Simulation summary

* GdLiTe2 (P3m1, trigonal): HSE06 calculated direct band gap 2.66 eV, calculated electronic band gap E_g with SOC included 1.50 eV
* V2SiO5 (Fddd, orthorhombic): r²SCAN+U calculated direct band gap 1.51 eV
* chalcopyrite AlAgSe2: HSE06 calculated direct band gap 2.35 eV, calculated electronic band gap E_g with SOC included 2.30 eV [expt.: band gap 2.55 eV (chalcopyrite)]
* Zn2SiS4 (I-4): HSE06 calculated direct band gap 4.01 eV
* YWB4 (Pbam): HSE06 calculated direct band gap 0.55 eV, calculated electronic band gap E_g with SOC included 0.43 eV
* MgInGaS4 (I-4): HSE06 calculated direct band gap 3.35 eV
* Ba4Cu2O7 (Cmmm): HSE06 calculated direct band gap 2.09 eV, calculated electronic band gap E_g with SOC included 1.99 eV
* In5As3S3 (Cm, monoclinic): r²SCAN+rVV10 calculated direct band gap 1.12 eV
* tolovkite (IrSbS) (P2_13, cubic): HSE06 calculated direct band gap 2.33 eV, calculated density 10.45 g cm⁻³, energy relative to the most stable decomposition products -120 meV atom⁻¹ [expt.: density 10.45 g/cm³ (pyrite type, 298 K, ordered, X-ray density)]
* SrZnO2 (Pnma): PBE0 calculated direct band gap 4.57 eV, calculated density 5.57 g cm⁻³, energy relative to the most stable decomposition products -1 meV atom⁻¹ [expt.: SrZnO2 (Pnma): band gap 3.95 eV (nanostructure, optical absorption edge)]
* α-cristobalite GeO2: HSE06 calculated direct band gap 5.45 eV, calculated electronic band gap E_g with SOC included 5.45 eV [expt.: GeO2 (rutile, P42/mnm): band gap 4.68 eV, band gap 4.68 eV (10 K, optical absorption)]
* W2ErLiO8 (P2/c, monoclinic): HSE06 (remark: 4f levels left out) calculated direct band gap 5.22 eV, calculated electronic band gap E_g with SOC included 5.04 eV
* Cd3O2Cl2 (P2_1/c, monoclinic): HSE06 calculated direct band gap 2.87 eV, calculated electronic band gap E_g with SOC included 2.71 eV
* Ba3BiN (P63/mmc): HSE06 calculated direct band gap 1.41 eV, calculated electronic band gap E_g with SOC included 0.99 eV
* KMo2SbO8 (P-1): HSE06 calculated direct band gap 3.46 eV
* Pb2K2Te3 (Pnma, orthorhombic): HSE06 calculated direct band gap 1.59 eV, calculated electronic band gap E_g with SOC included 1.05 eV
* Mg6Ge2Si (Immm, orthorhombic): HSE06 calculated direct band gap 0.78 eV, calculated electronic band gap E_g with SOC included 0.48 eV
* Bi2MgO6 (P42/mnm): r²SCANh calculated direct band gap 0.97 eV, calculated density 7.93 g cm⁻³, energy relative to the most stable decomposition products 21 meV atom⁻¹ [expt.: optical gap 1.61 eV (diffuse reflectance)]
* Cd2ZnTe2Se (Cmc21): HSE06 calculated direct band gap 1.75 eV, calculated electronic band gap E_g with SOC included 1.52 eV
* Bi4SiTe7 (P-3m1): r²SCAN+rVV10 calculated direct band gap 0.76 eV
* LiDySe2 (R-3m): HSE06 (remark: 4f levels left out) calculated direct band gap 3.55 eV, calculated electronic band gap E_g with SOC included 2.15 eV
* Zn2Li3SbO6 (C2/m, monoclinic): r2SCAN calculated direct band gap 3.50 eV
* MgBaO2 (Pnma, orthorhombic): HSE06 calculated direct band gap 4.43 eV, calculated electronic band gap E_g with SOC included 4.42 eV
* Ca2Pt3O8 (R-3m): HSE06 calculated direct band gap 3.07 eV